ZnCd4SeTe4 in #119 (-0.75% isotropic strain within the (001) plane) was studied in DFT (PBEsol), where its calculated band gap equals 0.6 eV. VO2(R) (under 5 GPa pressure) was studied in r2SCAN meta-GGA, where its volume equals 10 Å³/atom. As measured, VO2 (P42/mnm) at ambient pressure has a volume of 9.77 Å³/atom (diffraction). Within MACE-MPA-0 (machine-learned potential), Fe4RuHf in #216 is found to have a longitudinal speed of sound in a polycrystal of 5.100 km/s, a transverse speed of sound in a polycrystal of 2.732 km/s and an elastic Debye temperature of 382.0 K. Within LMBJ, InScN2 in #160 (-0.5% isotropic strain within the (0001) plane) is found to have a calculated smallest direct gap of 2.395 eV. Hf2N2S in #164 was studied in DFT (PBEsol), where its volume equals 14 Å³/atom. Within PET-OMat-S (machine-learned potential), PtRu2 in #139 is found to have a volume of 14 Å³/atom. GeSi11C2 in R3m (-2.4% uniaxial strain along [0001]) was studied in r2SCAN+rVV10, where its density of states within about 0.4 eV of the Fermi level equals 0.074 states/eV per atom, its energy relative to the unstrained cell equals 7.676 meV/atom and its uniaxial stress, positive in tension equals -5.933 GPa. Within r2SCAN meta-GGA, AgZnCa3Ba in #44 is found to have an energy of formation of -0.2 eV/atom. ScLuSi2O7 in #5 was studied in DFT-LDA, where its energy of formation equals -3.5 eV/atom. Within DFT (PBEsol), LiCuSc2Se4 in I-42m is found to have a bulk modulus of 47 GPa. Within DFT (PBEsol), AlGa2AgPr in #119 is found to have a calculated band gap of 0.0 eV. Ga2CoSe4 in #121 (+0.75% isotropic strain within the (001) plane) was studied in HSE06 hybrid DFT, where its lattice constant a equals 5.507 Å, its lattice constant c equals 11.28 Å, its density equals 4.991 g/cm³, its mean distance to the nearest neighbour equals 2.439 Å, its shortest distance from Se to its first shell of neighbours equals 2.437 Å and its longest distance from Se to its first shell of neighbours equals 2.450 Å.